Simulation summary

| crystal | symmetry | system | theory | remark | result | measured |
|---|---|---|---|---|---|---|
| ScAlN2 | C2/m | +0.8% biaxial strain in the (010) plane | DFT (PBEsol) | without LO-TO splitting | top zone-centre optical mode 700 cm^-1 | - |
| tetragonal Rb4HCl3 | P4/mmm, no. 123 | - | r2SCAN meta-GGA | - | me* 0.52 m_e | - |
| orthorhombic Bi2V3Sc3 | Amm2, no. 38 | - | DFT (PBE) | doubtful | E_f 0.06 eV atom⁻¹ | - |
| CsCl-type LiMg | - | - | r2SCAN meta-GGA | - | V/N 20.2 Å^3/atom | - |
| TiSSe | - | two-dimensional crystal | DFT (PBE) | doubtful | density of states N(E) averaged over approximately EF ± 0.2 eV 0.216 states/eV per atom | - |
| rhombohedral ordered CuTa0.5Nb0.5O3 | R-3, no. 148 | - | MACE-MPA-0 (machine-learned potential) | - | V/N 11.5 Å^3/atom | - |
| MgGeN2 | P3m1 | - | HSE06@PBE | - | calculated energy band gap 1.50 eV | MgGeN2 (Pna21): band gap = 4.28 eV (film, optical transmittance) |
| trigonal ordered In0.5Ga0.25Al0.25Sb | P3m1, no. 156 | - | MACE-MPA-0 (machine-learned potential) | - | lowest zone-centre optic mode frequency (negative when imaginary) 32.61 cm^-1 | - |
| trigonal LiAuBrI | P3m1, no. 156 | - | PBE+D3 | - | me* 0.24 m_e | - |
| alpha-wolfram | - | - | DFT (PBE) | - | V/N 16.1 Å^3/atom | volume = 15.85 Å³/atom (298 K, diffraction) |
| rhombohedral TiLiC2O6 | R32, no. 155 | - | DFT (PBE) | - | V/N 10.2 Å^3/atom | - |
| monoclinic ordered CdS0.75Se0.25 | Cm, no. 8 | at 2 GPa | DFT (PBE) | - | calculated energy band gap 0.95 eV | - |
| trigonal Lu2Y2La2O9 | P3m1, no. 156 | uniaxial strain ∥ [0001]: -1.2% | HSEsol | - | calculated energy band gap 5.09 eV | - |
| tetragonal K2SbNbO6 | P4/mmm, no. 123 | - | HSEsol | - | calculated lowest direct bandgap 2.757 eV | - |
| monoclinic PtZrS4 | P2/m, no. 10 | - | GW (G₀W₀@PBE) | - | calculated energy band gap 1.23 eV | - |
| monoclinic ordered Mg0.375Cd0.5Hg0.125Se | Pm, no. 6 | -2% isotropic strain within the (010) plane | DFT-LDA | - | calculated energy band gap 0.75 eV | - |
| tetragonal ZrHf2Sr3O9 | P4/mmm, no. 123 | +3% isotropic strain within the (001) plane | SevenNet-l3i5 (machine-learned potential) | - | V/N 15.1 Å^3/atom | - |
| Cs2SnPbI6 | P4/mmm | - | DFT (PBEsol) | - | a 8.754 Å; unit-cell edge length c 6.217 Å; theoretical density 4.716 g/cc; average nearest-neighbor distance 3.340 Å | - |
| tetragonal Sr2B2CrO7 | P-421m, no. 113 | - | PBE+U | - | E_f -2.85 eV atom⁻¹ | - |
| 2H-SnS2 | P-3m1 | at 3 GPa | PBE+D3(BJ) | - | calculated energy band gap 0.93 eV | SnS2 (CdI2 type, berndtite, P-3m1) at ambient pressure: band gap = 2.2 eV |
| La2RuAlO6 | I4/m | - | DFT (PBE) | - | density of states N(E) averaged over approximately EF ± 0.2 eV 0.440 states/eV per atom; spin polarisation of the electronic states near the Fermi level -92.46 %; highest spin magnetic moment among all atomic sites 0.556 μ_B | - |
| Mg5S3Se2 | R3m | - | MACE-MPA-0 (machine-learned potential) | without LO-TO splitting | top zone-centre optical mode 385 cm^-1 | - |
| Fe3PtNi3 | R3m | -2.4% biaxial strain in the (0001) plane | DFT (PBE) | doubtful | strain-induced change in total energy 18.57 meV per atom | - |
| rhombohedral InBN2 | R3m, no. 160 | - | optB88-vdW | doubtful: it includes the strain energy of another functional's geometry | E_f -0.12 eV atom⁻¹ | - |